## ScSb3O6 in P21
r²SCAN+rVV10 with the gap of HSE06, with independent particles results
imaginary part of the film's refractive index at 193 nm: 1.08
refractive index n of the film at 193 nm: 2.37

## In2Al3Sb5 in C2, temperature: 300, bands: hse06, carriers: electrons, doping: 19
perturbation theory (r²SCAN) results
ion-clamped dielectric constant passed to AMSET: 11.6

## Ta4O in I4/mmm, (114) slab
GGA-PBEsol results
workfunction: 3.9 eV

## BeWO4 in I-4
r²SCAN+rVV10 results
ΔE_f: -2.5 eV atom⁻¹

## Pd5Ag2Au5 in P-4m2
r²SCAN results
volume: 16 Å³/atom

## clausthalite (lead monoselenide)
HSE06 with spin-orbit coupling where it matters, averaged at 300 K results
direction-averaged hole mass from HSE06: 0.07 mₑ
experiment: hole mass = 0.34 m_e (weighted average)

## CuBe30AlTe32 in P-43m, temperature: 300
Boltzmann equation in PET-MAD, on a structure that the potential relaxed and DFT didn't results
average phonon thermal conductivity at 300 K from Boltzmann transport with an ML potential: 26.34 W/m·K
κ_ph at 300 K along the most thermally conductive direction, from the BTE using a machine learning potential (MLP): 26.34 W/m·K
lowest directional lattice thermal conductivity at 300 K from the Boltzmann transport equation with a machine-learning interatomic potential: 26.34 W/m·K
max-to-min anisotropy ratio of the phonon thermal conductivity at 300 K from BTE calculations with a machine-learned force field: 1.00
average isotopically pure lattice thermal conductivity at 300 K (BTE, machine-learning potential): 31.16 W/m·K
mean ratio of phonon linewidth to phonon frequency at 300 K from the Boltzmann equation with MLIP force constants: 0.34 %

## Cs2PdI2Cl4 in I4/mmm
strained cells' levels (r²SCAN, without spin-orbit coupling) results
valence-band deformation potential: 1.3 eV

## Ta9IrSb2 in P-3c1
r²SCAN+rVV10 results
K_0: 218 GPa

## Mg5TaN4 in P2/c
GGA-PBEsol results
K_0: 105 GPa

## YRu3Si2 in Cccm
r²SCAN+rVV10 results
mass density: 7.90 g/cm³
energy above the convex hull of competing phases: 96 meV/atom
cohesive energy (E_coh): 6.39 eV atom⁻¹
DOS at the Fermi level: 0.73 per eV per atom

## Au2InGaTe4 in I-4
r²SCAN results
volume: 34 Å³/atom

## rhombohedral BiAlO3 in R3c
r²SCAN results
K_0: 133 GPa

## marcasite FeTe2 in Pnnm
r²SCAN results
net spin moment: 0.0 μB/atom

## AgScSe2 in P-3m1
AMSET without the carriers' screening of phonons (r²SCAN's bands fitted to HSE06's, with spin-orbit coupling) results
hole mobility at 300 K (AMSET): 101 cm²/(V s)
(S²σ)_max for hole doping (AMSET, T = 300 K): 2.9 μW/(cm K²)
S (AMSET, p = 10¹⁹ cm⁻³, T = 300 K): 157 μV K⁻¹
figure of merit zT at 300 K and optimal hole doping, using an assumed value of κ_l: 0.08
AMSET-calculated p-type mobility at 300 K along the axis with the second-highest mobility: 126 cm²/(V s)
Fröhlich scattering rate for holes in the pristine material at 300 K: 53.2 per ps

## pyrochlore dysprosium stannate
HSE06 results
remark: 4f levels left out
theoretical smallest direct gap: 4.54 eV
theoretical fundamental gap including spin–orbit effects: 4.53 eV

## Fe2Zn in Cmcm
r²SCAN results
maximum magnetic moment on an individual atom: 2.77 Bohr magnetons
net magnetization: 1.64 T
magnitude of the spin polarisation of the Fermi-level density of states: 46 %
min(E_non-FM) − E_FM: 39 meV per magnetic atom

## BeGeN2 in Pna21
HSE06 results
theoretical smallest direct gap: 5.03 eV
experiment: BeGeN2 (Pmc21): band gap = 4.9 eV (powder, diffuse reflectance)

## SiSe (silicon monoselenide) in P63mc, (0001) slab
r²SCAN results
surface energy σ: 0.0 J/m2

## CeHf7O16 in P-1
HSE06 results
volume: 12 Å³/atom

## Al3Te5 in Pmma, (100) slab
r²SCAN results
VBM depth below vacuum: 4.8 eV

## NdPdSn in P-62m
r²SCAN results
volume: 23 Å³/atom

## MgSn6O12 in R-3
r²SCAN results
ΔE_f: -1.7 eV atom⁻¹

## Hf3MoAl2 in P-3m1, (01-12) slab
r²SCAN results
workfunction: 4.4 eV